First-principles data

## tetragonal AlAs4BGa2 in #111
DFT (PBEsol) results
harmonic average of the effective mass of holes over crystal directions: 0.165 m₀
Voigt–Reuss–Hill shear modulus: 50.87 GPa
E_Hill: 126.5 GPa
elastic modulus C11: 134.5 GPa
elastic modulus C12: 57.59 GPa

## rhombohedral HfMgO6Sc2 in #148
PET-OMAD-S (machine-learned potential) results
elastic modulus C44: 47.70 GPa
VRH Poisson's ratio: 0.247
polycrystalline longitudinal sound velocity: 6.420 km/s
speed of sound (shear waves, polycrystal): 3.723 km/s
θ_D from elastic constants: 537.7 K

## trigonal N6VZr5 in #164
PET-OMAD-S (machine-learned potential) results
remark: not the ground state
wavenumber of the lowest-lying optical phonon at the Brillouin zone centre (negative if imaginary): 96.34 cm^-1

## monoclinic O3PbTi in #11, -1.5% biaxial strain in the (100) plane
DFT (PBEsol) results
wavenumber of the lowest-lying optical phonon at the Brillouin zone centre (negative if imaginary): 46.42 cm^-1
average high-frequency dielectric constant: 5.570
n_∞ (orientational average): 2.360
expt.: unstrained O3PbTi (P4mm): electronic permittivity = 7 (300 K); unstrained O3PbTi (tetragonal, P4mm): refractive index = 2.75 (at 589 nm)

## chalcopyrite AgGaTe2, -3% biaxial strain in the (110) plane
HSE06 hybrid DFT results
remark: without LO-TO splitting
highest-frequency Γ mode without LO–TO splitting: 216 cm^-1

## W3N2 in R-3m
SevenNet-0 (machine-learned potential) results
wavenumber of the lowest-lying optical phonon at the Brillouin zone centre (negative if imaginary): 56.45 cm^-1

## Li2O in P42/mnm
DFT-LDA results
average volume per atom: 9.0 Å³/atom
expt.: Li2O (Fm-3m): volume = 8.26 Å³/atom (diffraction)

## orthorhombic Ga4HfPt2Zr in #38, at 12 GPa
r2SCAN+rVV10 results
near-Fermi-level density of states (DOS, window half-width ≈ 0.2 eV): 0.306 states/eV per atom

## MnFe2Si in Fm-3m, -0.75% uniaxial strain along [001]
DFT (PBEsol) results
near-Fermi-level density of states (DOS, window half-width ≈ 0.2 eV): 0.984 states/eV per atom
average Fermi velocity: 1.335 10⁵ m/s
spin polarization near the Fermi level: 98.05 %
largest atomic spin magnetic moment: 2.408 Bohr magnetons
E(ε) − E(0): -0.039 meV per atom
σ (uniaxial, tension positive): -0.234 GPa

## tetragonal CdKNaTe2 in #119
HSE06 hybrid DFT results
formation energy per atom: -0.89 eV per atom

## orthorhombic BrI2K2Na in #71
PET-OMat-S (machine-learned potential) results
θ_D from elastic constants: 138.7 K

## triclinic AgBi3S6 in #2, -1.6% uniaxial strain along [010]
r2SCAN meta-GGA results
average volume per atom: 24.8 Å³/atom

## monoclinic S3SeSnTi in #6
rVV10 results
remark: without LO-TO splitting
highest-frequency Γ mode without LO–TO splitting: 315 cm^-1

## tetragonal Ir2TaZr5 in #115, on the lattice of Ti5TaIr2
HSE06 hybrid DFT results
calculated band gap: 0.00 eV

## L1₂-ordered AgPd3, -2.25% biaxial strain in the (001) plane
EAM (force field) results
remark: without LO-TO splitting
highest-frequency Γ mode without LO–TO splitting: 214 cm^-1

## PrCrO3 in R-3c
SCAN+rVV10 results
near-Fermi-level density of states (DOS, window half-width ≈ 0.2 eV): 1.040 states/eV per atom
spin polarization near the Fermi level: 100 %
largest atomic spin magnetic moment: 2.752 Bohr magnetons
expt.: PrCrO3 (orthorhombic perovskite, Pnma): ordered moment = 2.5 μB (for Cr, neutron diffraction)